Calculated properties

r2SCAN gives GaGeSb [P-3m1] a volume per atom of 27.0 Å^3/atom.
SevenNet-0 (machine-learned potential) predicts that Zr2Lu2S7 [Fd-3m] has an isotropic aggregate V_P of 4.818 km s⁻¹, a v_t (polycrystal) of 2.252 km s⁻¹ and a Θ_D (elastic) of 266.3 K.
optPBE-vdW predicts that Sn3Sc2 [Immm] has a density of electronic states g(E) within roughly 0.2 eV on either side of the Fermi level of 0.602 states/eV per atom.
r2SCAN+D3(BJ) predicts that H8TiN2F6 [P-3m1] has a volume per atom of 8.1 Å^3/atom. Experimentally, it has a volume of 8.39 Å³/atom (diffraction).
PBEsol predicts that NaF5 [I41/amd] (under 5 GPa) has an energy at which optical absorption first reaches 10 per micrometre of 1.100 eV, a reflectance at 589 nm of 66.58 %, a refractive index n (λ = 589 nm) of 1.178, an extinction coefficient k at 589 nm of 3.059, a refractive index n (λ = 193 nm) of 0.762 and an extinction coefficient k at 193 nm of 0.038.
GW (G0W0@PBEsol) gives hcp aluminum [P63/mmc] ([0001], [11-20] shear strain component = +5.4%) a calculated energy gap of 0.00 eV. As measured, unstrained Al (phase not stated) has a band gap of 0 eV (a metal, no gap).
PBEsol predicts that Ni3ZrGe2Si2 [Pm] has a volume per atom of 13.9 Å^3/atom.
PET-OMat-S (machine-learned potential) gives Cu9PtIr2Ni3 [Cm] a polycrystalline shear modulus in the Voigt-Reuss-Hill approximation of 74.51 GPa, a modulus of elasticity (Hill average) of 196.2 GPa, a polycrystalline Poisson's ratio ν (Hill average) of 0.317, an isotropic aggregate V_P of 4.854 km s⁻¹, a v_t (polycrystal) of 2.515 km s⁻¹ and a Θ_D (elastic) of 361.4 K.
LDA predicts that Sn3Sb2Se6 [P-31m] has a calculated energy gap of 0.00 eV.
r2SCAN predicts that Al2Ta [Fddd] has a theoretical density of 7.867 g/cm³, a mean nearest-neighbour (NN) spacing of 2.716 Å, a lattice parameter a of 5.103 Å, a lattice constant b of 8.471 Å, a length of lattice vector c of 9.176 Å and a minimum nearest-neighbour distance for Al of 2.716 Å.
HSE06 gives MnHgBr2 [C2/m] (on the lattice of MnHgCl2) a calculated energy gap of 2.10 eV.
r2SCAN+D3(BJ) predicts that ReMo4S6Te4 [R3m] (under 1 GPa) has a volume strain ε_V of -2.119 %.
WC predicts that HgNa [Pm-3m] has a density of electronic states g(E) within roughly 0.2 eV on either side of the Fermi level of 0.414 states/eV per atom and a mean Fermi velocity ⟨v_F⟩ of 10.60 10⁵ m/s.
PBEsol predicts that SnPb2S3 [Immm] (optimized from an Immm cell) has a formation energy of -0.53 eV per atom.
PBEsol gives Bi2ZnBa2 [Ibam] (ε = +2.4% along [010], all other strain components zero) a strain energy E_s of 3.771 meV atom⁻¹ and a tension-positive uniaxial stress of 1.423 GPa.
HSE06 predicts that ordered PbS0.25Se0.25Te0.5 [C2] has a theoretical density of 7.807 g/cm³, a mean nearest-neighbour (NN) spacing of 2.997 Å, a lattice parameter a of 8.879 Å, a lattice constant b of 18.10 Å, a length of lattice vector c of 7.724 Å and a lattice angle β of the conventional cell of 125.0 deg.
PET-OMat-S (machine-learned potential) gives CdPd2 [P63/mmc] a formation energy of -0.28 eV per atom.
HSE06+D3 gives CH3F [P21/c] a calculated E_g (direct) of 9.046 eV.
TPSS gives Pt5Cu [Cmmm] (remark: doubtful: it includes the strain energy of another functional's geometry) a formation energy of -0.08 eV per atom.
r2SCAN gives NiPd3Ti2Ge3 [Amm2] (-1.5% (001) biaxial strain) a maximum distance from Ge to its first-shell neighbors of 2.805 Å and a strain component in the direction normal to (001) of 1.495 %.
LDA gives CrMo2NbN4 [P3m1] (ordered P3m1 structure with 14% unlike-atom pairs) a density of electronic states g(E) within roughly 0.4 eV on either side of the Fermi level of 0.561 states/eV per atom.
MACE-MPA-0 (machine-learned potential) gives SnAlBa2As [P21/m] a polycrystalline shear modulus in the Voigt-Reuss-Hill approximation of 12.84 GPa, a modulus of elasticity (Hill average) of 32.73 GPa, a polycrystalline Poisson's ratio ν (Hill average) of 0.275, an isotropic aggregate V_P of 3.030 km s⁻¹, a v_t (polycrystal) of 1.688 km s⁻¹ and a Θ_D (elastic) of 168.7 K.
LDA gives Ir3Fe2 [C2/m] (120° spiral magnetic order) a density of electronic states g(E) within roughly 0.4 eV on either side of the Fermi level of 1.119 states/eV per atom, a largest local spin magnetic moment μ_spin of 1.844 μB and an energy referenced to the calculation started from parallel spins of -51.55 meV per Fe atom.
PET-MAD-S 1.6+D3(BJ) (machine-learned potential) predicts that SnCs2Br4I2 [I4/mmm] has a formation energy of -1.55 eV per atom.
PBEsol gives Ir2PuSi2 [P4/nmm] (uniaxial strain ε = +1.5% along [110]) (remark: not the ground state) a mean transverse normal strain of -0.489 %.
PBEsol predicts that Sn3Pt12Cr [P4/mmm] has a density of electronic states g(E) within roughly 0.4 eV on either side of the Fermi level of 0.663 states/eV per atom, a spin polarization ratio near the Fermi energy of 41.00 % and a largest local spin magnetic moment μ_spin of 2.755 μB.
mBEEF gives bismuth telluride (Bi2Te3) [P-3m1] (+1% (0001) biaxial strain) an effective mass of electrons of 0.13 m_e. Experiment gives unstrained Bi2Te3 (tetradymite, R-3m) an electron mass of 0.58 m_e (density-of-states).
r2SCAN+D3(BJ) gives TaCdI4 [C2/m] (remark: doubtful: the cells may be in different spin or electronic states, so their differences needn't come from the stated change) an average of the 6 shortest interatomic distances from the Ta site of 2.814 Å.
LDA predicts that SnCo4U [F-43m] has a density of electronic states g(E) within roughly 0.2 eV on either side of the Fermi level of 1.188 states/eV per atom.
HSE06 gives NbY3O7 [Cmcm] (remark: doubtful) an effective mass of electrons of 1.66 m_e.
PBEsol gives Ga3AgFe2 [P4/mmm] a density of electronic states g(E) within roughly 0.2 eV on either side of the Fermi level of 0.805 states/eV per atom, a spin polarization ratio near the Fermi energy of -57.21 %, a polycrystalline shear modulus in the Voigt-Reuss-Hill approximation of 53.36 GPa, a modulus of elasticity (Hill average) of 142.7 GPa, an elastic stiffness constant C11 of 236.4 GPa and an elastic stiffness constant C12 of 111.3 GPa.
r2SCAN predicts that Y2C3N6 [C2/m] (-2.4% (001) biaxial strain) has a volume per atom of 12.2 Å^3/atom.